{"compound": "w-BN", "space_group": "P63mc", "method": "DFT-PBEsol", "atomic volume [Å^3/atom]": 5.9, "experiment": "BN (F-43m): volume = 5.91 Å³/atom (diffraction)"}
{"compound": "ordered Hf₀.₅Zr₀.₅O₂", "space_group": "Pc", "method": "MACE-MPA-0 (machine-learned potential)", "atomic volume [Å^3/atom]": 11.5}